| Compound | Symmetry | Case | Method | Remark | Result | experiment |
|---|---|---|---|---|---|---|
| orthorhombic In<sub>3</sub>GaNAs<sub>3</sub> | #38 | - | PBEsol | - | lowest optical phonon frequency at Γ (imaginary shown as negative) 23.73 cm^-1 | - |
| HfPtS3Se | P3m1 | - | r2SCAN+D3(BJ) | - | average volume per atom 21 Å³/atom | - |
| scheelite-type calcium molybdenum oxide | #88 | +3% (110) biaxial strain, out-of-plane dimension fixed | r²SCAN | - | mean nearest-neighbor separation 1.897 Å; shortest center-to-vertex distance in the Mo coordination polyhedron 1.779 Å; maximum first-shell bond length around molybdenum 1.782 Å | - |
| orthorhombic V<sub>3</sub>B<sub>4</sub> | #71 | +2% uniaxial strain parallel to [100] | HSE06 | - | average volume per atom 8 Å³/atom | unstrained V3B4 (Immm): volume = 8.52 Å³/atom (diffraction) |
| monoclinic hafnium(IV) oxide (HfO<sub>2</sub>) | #12 | - | r2SCAN+D3(BJ)-ATM | doubtful: it includes the strain energy of another functional's geometry | enthalpy of formation -3.7 eV/atom | HfO2 (monoclinic, P21/c): formation enthalpy = -1140 kJ/mol (298 K) |
| NbOsP | F-43m | - | PET-OMat-S (machine-learned potential) | without LO-TO splitting | highest phonon wavenumber at q = 0 (without LO–TO splitting) 246 cm^-1 | - |
| monoclinic BeZnCd<sub>2</sub>S<sub>2</sub>Se<sub>2</sub> | #6 | - | r²SCAN | - | enthalpy of formation -0.9 eV/atom | - |
| orthorhombic Ca<sub>2</sub>PN<sub>3</sub> | #36 | - | M06-2X | - | calculated minimum vertical band gap 6.081 eV | - |
| hexagonal ordered Mg<sub>0.5</sub>Zn<sub>1.5</sub>Pt | #191 | - | HSE06 | - | calculated bandgap 0.0 eV | - |
| rhombohedral Bi<sub>2</sub>ScAlO<sub>6</sub> | #146 | (0001) biaxial strain, ε = +0.75% | N12 | - | average electronic part of the relative permittivity 5.745; static refractive index n(0) averaged over directions 2.397; n<sub>e</sub> − n<sub>o</sub> -0.074 | - |
| Ca5VO6 | C2/m | +2% uniaxial strain along [010], other dimensions held | MVS | not the ground state | magnetic moment per atom 0.2 μ_B/atom | - |
| trigonal MgAgCl<sub>3</sub> | #162 | (11-20) biaxial strain, ε = -1.2% | r²SCAN | - | elastic strain energy 0.829 meV/atom; average in-plane normal stress (+ tensile, − compressive) -0.487 GPa | - |